First-principles data

Q: What does PET-MAD-S 1.6 (machine-learned potential) give for Li2Au5 (space group C2/m)?
A: The formation energy from the elements is -0.30 eV/atom.

Task: estimate the PBE+D3 result for Sn substituting for As (site 3 of 4) in GaIn3As4 (space group R3m) (1 in 16) (remark: doubtful).
Answer: net spin magnetization integrated over the cell 0.000 Bohr magnetons and maximum local spin moment 0.000 Bohr magnetons

Task: estimate the PET-OMat-S (machine-learned potential) result for a freestanding sheet of trigonal Hg1 Se3 Sn1 (space group P3m1, trigonal) (1 layer) (remark: doubtful: it includes the strain energy of another functional's geometry).
Answer: formation energy from the elements -0.14 eV/atom

Task: estimate the PBE result for Pb substituting for Al (site 2 of 2) in InAl2P3 (space group P3m1) (1 in 8) (remark: doubtful: the moment doesn't fit the electron count, so bands are partly filled on this k-mesh).
Answer: net spin magnetization integrated over the cell 0.554 Bohr magnetons and maximum local spin moment 0.074 Bohr magnetons

Q: What does PBE give for the (0 0 1) surface of osbornite (titanium mononitride) (8.4 Å film) (remark: doubtful: it includes the strain energy of another functional's geometry)?
A: The γ$_{surf}$ is 1.25 J/m^2.

Q: What does PBEsol give for a neutral Ge-on-Cr antisite in a sheet of GeCr2SiSe6 (30-atom cell)?
A: The E$_{vac}$ − E$_{F}$ is 5.02 eV.

Task: estimate the WC result for phosphorus on the silicon site (site 3 of 15) in monoclinic ordered Ge$_{0.0625}$Si$_{0.9375}$ (space group Cm, monoclinic) (1 in 45) (remark: doubtful: it includes the strain energy of another functional's geometry).
Answer: substitution energy 0.20 eV

Q: What does LDA give for vacancy-ordered double perovskite Cs2SnCl6 (space group Fm-3m)?
A: The formation energy from the elements is -2.00 eV/atom.

Q: What does PBE give for the (100) surface of Ga3Al2PSb4 (space group Imm2) (6.4 Å film) (remark: doubtful: it includes the strain energy of another functional's geometry)?
A: The γ$_{surf}$ is 0.54 J/m^2.

Task: estimate the PBE result for Mg2HgZn2Te5 (space group R3m).
Answer: cell parameter a 4.529 Å, c lattice constant 55.62 Å, theoretical density 5.133 g/cm3, mean distance to the closest neighbouring atom 2.749 Å and closest atom–atom distance 2.680 Å

Q: What does PBE0@PBE give for monoclinic As7 S12 Sb1 (space group Pm, monoclinic)?
A: The theoretical band gap is 2.17 eV.

Task: estimate the BLYP result for the (0 1 0) surface of orthorhombic Mo2 Ta3 (space group Fmmm, orthorhombic) (4.6 Å film) (remark: doubtful: it includes the strain energy of another functional's geometry).
Answer: γ$_{surf}$ 2.09 J/m^2

Task: estimate the PBEsol result for the (010) surface of SnPb2SiCGe3 (space group Amm2) (16.6 Å film).
Answer: E$_{vac}$ − E$_{F}$ 4.33 eV

Q: What does PBE+D3 give for orthorhombic ordered Mg$_{0.8}$Cd$_{0.2}$O (space group Immm, orthorhombic)?
A: The orientationally averaged effective hole mass (harmonic average) is 1.868 m_e.

Q: What does PBE give for nitrogen on the oxygen site (site 3 of 3) in monoclinic Ge1 O6 Si2 (space group C2, monoclinic) (4.17% N)?
A: The cell parameter a is 8.819 Å, the length of lattice vector b is 5.015 Å, the c lattice constant is 5.580 Å, the average of the 2 shortest interatomic distances from the doping site is 1.780 Å and the volumetric strain based on volume per atom is 0.578 %.

Q: What does HSE06 give for a sheet of TaNbSeSTe2 (remark: doubtful: the step to a band edge, which was taken from another method's bands, may not hold here)?
A: The E$_{vac}$ − E$_{F}$ is 5.27 eV.

Task: estimate the PBEsol result for the (1 1 0) surface of antifluorite potassium monoxide (space group Fm$\bar{3}$m, cubic) (11.2 Å film).
Answer: γ$_{surf}$ 0.36 J/m^2

Q: What does r2SCAN give for Hf substituting for W in Ta2WMoN4 (space group P-6m2) (1 in 4)?
A: The density of electronic states g(E) within roughly 0.4 eV on either side of the Fermi level is 0.305 states/eV per atom.

Q: What does PBEsol give for the (11$\bar{2}$0) surface of rhombohedral Ca1 Ge1 Si1 (space group R3m, rhombohedral) (11.7 Å film)?
A: The density of electronic states g(E) within roughly 0.2 eV on either side of the Fermi level is 0.253 states/eV per atom.

Q: What does r2SCAN give for a neutral carbon monovacancy (site 1 of 2) in monoclinic Al2 C3 Zr5 (space group C2/m, monoclinic) (30-atom cell, from the pure elements)?
A: The ΔE$_{f}$ is 2.92 eV.

Task: estimate the PW91 result for the (11-20) surface of Pd2BiSb (space group P-6m2) (4.2 Å film).
Answer: theoretical band gap 0.00 eV

Q: What does optB88-vdW give for the (11-20) surface of Ga2Al3As4Sb (space group R3m) (8.2 Å film) (remark: doubtful: it includes the strain energy of another functional's geometry)?
A: The γ$_{surf}$ is 0.71 J/m^2.

When Sn (I41/amd) is measured, the volume is 27.05 Å³/atom (diffraction).
Q: What does r2SCAN give for hexagonal diamond tin?
A: The mean atomic volume is 35.3 Å^3/atom.

Task: estimate the MACE-MPA-0 (machine-learned potential) result for orthorhombic Au2 In2 Sb1 Sn1 (space group Amm2, orthorhombic).
Answer: incompressibility 60 GPa

Q: What does LDA give for a neutral K vacancy in KMo3Se3 (space group P63/m) (28-atom cell, from the pure elements) (remark: doubtful)?
A: The ΔE$_{f}$ is 1.84 eV.

Task: estimate the LDA result for the (1 0 0) surface of tetragonal hafnium dioxide (space group P4$_{2}$/nmc, tetragonal) (5.4 Å film) (remark: doubtful: it includes the strain energy of another functional's geometry).
Answer: γ$_{surf}$ 2.34 J/m^2

Q: What does PBE give for the (010) surface of NiCuAl (space group Cm) (5.5 Å film)?
A: The mean distance to the closest neighbouring atom is 2.413 Å, the geometric slab thickness excluding atomic radii is 4.365 Å and the closest atom–atom distance is 2.324 Å.

Task: estimate the HSE03 result for the (11$\bar{2}$0) surface of rhombohedral Pb1 Se2 Sn1 (space group R$\bar{3}$m, rhombohedral) (4.3 Å film).
Answer: theoretical minimum direct energy gap 1.791 eV

Experimentally, the (110) surface of W (Im-3m) has a work function of 5.25 eV (bcc, (110) face, thermionic emission).
Task: estimate the rev-vdW-DF2 result for the (110) surface of W (space group Im-3m) (11.2 Å film).
Answer: E$_{vac}$ − E$_{F}$ 5.02 eV

Q: What does r2SCAN+rVV10 give for a freestanding sheet of monoclinic S5 Se1 Sn2 Ta1 (space group Cm, monoclinic) (2 layers)?
A: The density of electronic states g(E) within roughly 0.2 eV on either side of the Fermi level is 0.195 states/eV per atom.

Q: What does SevenNet-0 (machine-learned potential) give for the (10$\bar{1}$0) surface of hexagonal tungsten mononitride (space group P6$_{3}$mc, hexagonal) (5.0 Å film)?
A: The γ$_{surf}$ is 1.26 J/m^2.

Task: estimate the PBE result for the (1 0 0) surface of orthorhombic ordered PbS$_{0.6}$Se$_{0.4}$ (space group Imm2, orthorhombic) (6.4 Å film).
Answer: electron affinity (EA) 3.86 eV